Computed values

tetragonal WO3 in #129, under uniaxial strain of +3% in the [110] direction, other dimensions fixed by GW (G₀W₀@PBE) => calculated Eg^dir 0.996 eV [observed: unstrained WO3 (P21/c): smallest direct gap = 3.5 eV (direct optical gap, photoelectrochemical)]
Ge2Si in P3m1, +0.75% uniaxial strain along [11-20] by HSE06@PBE => calculated Eg^dir 1.048 eV
Co1 Ir3 Sb4 Zr4 in #215 by LAK => calculated Eg^dir 1.535 eV
Al2 Ga1 In1 O6 in #146, (10-10) biaxial strain, ε∥ = -3.6%, ε⊥ = 0 by HSE06@PBE => calculated Eg^dir 5.707 eV
Lu2 N4 O3 Si3 in #113, lattice fixed to that of La2Si3N4O3 by PBE0 => calculated Eg^dir 5.202 eV
Br3 Cd1 Cs1 in #194, +1% [0001] uniaxial strain by PBE0 => calculated Eg^dir 4.651 eV [observed: unstrained Br3 Cd1 Cs1 (P63/mmc): optical gap = 4.1 eV (experimental value quoted from earlier work)]
La1 O3 Y1 in #164 by PBEsol => calculated Eg^dir 3.917 eV
CaZnO2 in R-3m, at 12 GPa by PBE+U => calculated Eg^dir 3.771 eV
ordered AlP0.5As0.5 in #115, lattice fixed to that of Ga2PAs by WC => calculated Eg^dir 1.378 eV
As1 Ga1 S2 Te1 in #44, lattice fixed to that of SbGaS2Te by LDA (remark: doubtful: the gap is so narrow that the bands may be crossed or inverted) => calculated Eg^dir 0.112 eV
ordered Hf0.5Ti0.5O2 in #115, lattice fixed to that of HfZrO4 by GW (G₀W₀@LDA) => calculated Eg^dir 3.711 eV
Ag1 Br1 in #225 by LDA => calculated Eg^dir 2.609 eV [observed: Ag1 Br1 (phase not stated): smallest direct gap = 4.44 eV (4.2 K, exciton peak plus binding energy, optical absorption)]